Simulation summary

[r²SCAN+U] TiNi₄GeO₈ in F4̄3m: E_f = -1.85 eV atom⁻¹
[DFT (r2SCAN)] FeK₂O₃ in C2/c: maximum local magnetic moment = 2.87 μB, net magnetization = 0.00 T, ferromagnetic stabilization energy relative to the lowest competing magnetic order = -108 meV per magnetic atom
[DFT (r2SCAN)] TiLa₂H₂O₄ in I4/mmm: net spin moment = 0.00 μ_B/atom
[DFT (r2SCAN)] CuBiGdO₄ in Cmcm: E_f = -1.96 eV atom⁻¹
[DFT-PBE] ZrCs₄Se₄ in P4̄2₁c, non-spin-polarized: E_f = -1.32 eV atom⁻¹
[r²SCAN+rVV10] GdTe3 in Cmcm: E_f = -1.09 eV atom⁻¹; vs expt.: formation enthalpy = -385.9 kJ/mol (298 K, EMF of concentration cells against a GdTe electrode)
[DFT (r2SCAN)] AlBaF₅ in P2₁: ρ_calc = 4.64 g/cc, decomposition energy ΔEd (compound minus competing phases) = -2 meV atom⁻¹, cohesive energy (E_coh) = 5.50 eV atom⁻¹; vs expt.: AlBaF5 (α, orthorhombic, P212121): density = 4.53 g/cm³ (powder)
[DFT-PBE] Al₂NiLu in Cmcm: G = 62 GPa, Young's modulus = 153 GPa
[DFT (r2SCAN)] Na₂KAs in Fm3̄m: theoretical band gap Eg = 1.21 eV
[DFT (r2SCAN)] Ir₃Ru₃Th₂B₄ in P6/mmm: ρ_calc = 14.07 g/cc, decomposition energy ΔEd (compound minus competing phases) = 26 meV atom⁻¹, cohesive energy (E_coh) = 7.09 eV atom⁻¹, density of states at the Fermi level = 0.28 per eV per atom
[r²SCAN+U] NaFeTcCl6 in C2 (remark: the magnetic order is undecided): maximum local magnetic moment = 3.60 μB, net magnetization = 0.11 T, ferromagnetic stabilization energy relative to the lowest competing magnetic order = -1 meV per magnetic atom
[r²SCAN+rVV10] CsTl4I5 in R-3m: theoretical band gap Eg = 2.38 eV